DFT results

monoclinic ordered Cs0.5KRb0.5AuP [Pm], biaxially strained by +1% in the (001) plane
functional: HSE06 hybrid DFT
theoretical band gap E_g: 1.51 eV

rhombohedral Cd4Hg3S6Se [R3m]
functional: r2SCAN meta-GGA
cell length a: 4.197 angstrom
unit-cell edge length c: 71.93 angstrom
ρ: 6.004 g/cm^3
average nearest-neighbor distance: 2.559 angstrom
shortest bond length from Cd to its first coordination sphere: 2.547 angstrom
d_max from Cd to its first coordination shell: 2.557 angstrom

theta-Al2O3
functional: DFT (PBEsol)
lowest Γ-point phonon frequency excluding acoustic modes (imaginary reported as negative): 186.0 1/cm
average electronic part of the relative permittivity: 3.204
isotropically averaged refractive index n(λ → ∞): 1.790
expt.: Al2O3 (R-3c): electronic permittivity 3.1 (single crystal, 300 K); Al2O3 (corundum, R-3c): refractive index 1.768 (at 589.3 nm, birefringent)

stannite Cu2MnSnSe4 [I-42m], +2% biaxial strain in the (001) plane
functional: HSE06 hybrid DFT
net spin moment: 0.62 μB/atom

tetragonal TiGeO4 [I-4m2]
functional: SevenNet-l3i5 (machine-learned potential)
lowest Γ-point phonon frequency excluding acoustic modes (imaginary reported as negative): 162.8 1/cm

RhCu3 [Pmm2]
functional: DFT (PBEsol)
density of states N(E) averaged over approximately E_F ± 0.2 eV: 0.739 states/eV per atom
G_Hill: 52.78 GPa
Young's modulus (Voigt–Reuss–Hill average): 145.2 GPa
directionally averaged bare plasma frequency: 5.550 eV
orientationally averaged ρλ figure of merit: 7.536 10⁻¹⁶ Ω m²
polycrystalline Poisson's ratio ν (Hill average): 0.375

rhombohedral Pb3CdS4 [R-3m]
functional: BEEF-vdW
E_f: -0.61 eV atom⁻¹

CdI2-type SiS2
functional: PET-OMat-S+D3(BJ) (machine-learned potential)
atomic volume: 18.0 Å³/atom
expt.: SiS2 (I-42d): volume 21.34 Å³/atom (diffraction)

monoclinic ordered CuIn0.5Ga0.5W2O8 [C2]
functional: DFT (PBEsol)
remark: doubtful
average electronic part of the relative permittivity: 9.130
isotropically averaged refractive index n(λ → ∞): 3.022

rhombohedral MoB3 [R-3m], biaxially strained by +1.6% in the (0001) plane
functional: HSE12s
lowest Γ-point phonon frequency excluding acoustic modes (imaginary reported as negative): 259.6 1/cm

trigonal MgPbZnSe3 [P3m1]
functional: DFT (PBEsol)
atomic volume: 28.1 Å³/atom

hexagonal YTaN2 [P63/mmc]
functional: DFT (PBEsol)
E_f: -1.63 eV atom⁻¹